{"formula": "lanthanum ruthenium silicide LaRu2Si2", "sg": "I4/mmm, no. 139", "case": "neutral vacancy on the Ru sublattice (VRu), 25-atom cell, from the pure elements", "xc": "DFT-PBE", "formation energy [eV]": 2.50}
{"formula": "Nb-W compound Nb2W3", "sg": "Fmmm, no. 69", "case": "(010)-oriented surface, 4.5 Å film", "xc": "DFT-r2SCAN", "theoretical band gap [eV]": 0.00}
{"formula": "MnSi2", "sg": "I4/mcm", "case": "(101) surface, 5.4 Å film", "xc": "PW91", "remark": "doubtful: it includes the strain energy of another functional's geometry", "surface energy [J/m2]": 1.62}
{"formula": "Pb6SSe2Te3", "sg": "C2/m, no. 12", "xc": "DFT-PBEsol", "theoretical smallest direct gap [eV]": 0.404}
{"formula": "LaScTaNbO8", "sg": "Cm, no. 8", "xc": "SevenNet-l3i5 (machine-learned potential)", "remark": "doubtful: the cell and its end members may not have kept one structure", "energy of mixing from LaScTa2O8 and LaScNb2O8 in the Cm structure [meV/atom]": 1.190}
{"formula": "niobium tungsten chromium nitride NbWCr2N2", "sg": "P4/nmm, no. 129", "xc": "DFT-PBE", "lowest optical phonon at the zone centre (negative if imaginary) [cm⁻¹]": 43.73}
{"formula": "Na3BS3 (sodium orthothioborate)", "sg": "C2/c, no. 15", "xc": "DFT (LDA)", "electron effective mass [m_e]": 1.36}
{"formula": "magnesium cadmium mercury selenide MgCd4HgSe6", "sg": "Cm, no. 8", "xc": "AM05", "electron effective mass [m_e]": 0.07}
{"formula": "hafnium tantalum carbide HfTa2C3", "case": "(001)-oriented film, about 10 Å thick ({110} on the underlying cubic axes)", "xc": "DFT-PBE", "density of states within about 0.2 eV of the Fermi level [states/eV per atom]": 0.360}
{"formula": "In3Al6CN8", "sg": "P1", "case": "far pair", "xc": "DFT-HSE06", "theoretical gap between filled and empty levels [eV]": 0.972, "net spin moment of the cell [μB]": 2, "largest spin moment on one atom [μB]": 0.403}
{"formula": "AuSbTe2", "sg": "R3m", "case": "(11-20) surface, 6.2 Å film", "xc": "DFT-PBE", "work function [eV]": 4.68}
{"formula": "vanadium molybdenum nitride VMoN2", "sg": "P63/mmc, no. 194", "case": "W substituting for vanadium (W_V), 1 in 8", "xc": "DFT-PBEsol", "density of states within about 0.4 eV of the Fermi level [states/eV per atom]": 0.323}
{"formula": "tin germanide SnGe2", "sg": "P3m1, no. 156", "xc": "MACE-MPA-0 (machine-learned potential)", "volume [Å³/atom]": 27.0}
{"formula": "ordered GaAs0.75P0.25", "sg": "P-43m, no. 215", "case": "Sb substituting for P (SbP), 1 in 4", "lab value": "GaAs0.75P0.25 (alloy, F-43m): band gap = 1.72 eV (film, photoluminescence)", "xc": "PBE0@PBE", "theoretical widest gap near the Fermi level [eV]": 2.071, "theoretical gap between filled and empty levels [eV]": 2.071}
{"formula": "ZrS (zirconium monosulfide)", "case": "(110)-oriented film, about 8 Å thick, with Te for the outermost S", "xc": "DFT-PBEsol", "density of states within about 0.2 eV of the Fermi level [states/eV per atom]": 0.866}
{"formula": "ordered GaTe0.75Se0.25", "sg": "P3m1, no. 156", "case": "Si substituting for Ga (SiGa) (site 4 of 4), 1 in 16", "xc": "PBE+D3(BJ)", "lattice constant a [Å]": 4.011, "lattice constant c [Å]": 16.36, "mean distance from the doped site to its 4 nearest neighbours [Å]": 2.574, "change in volume per atom [%]": -0.667}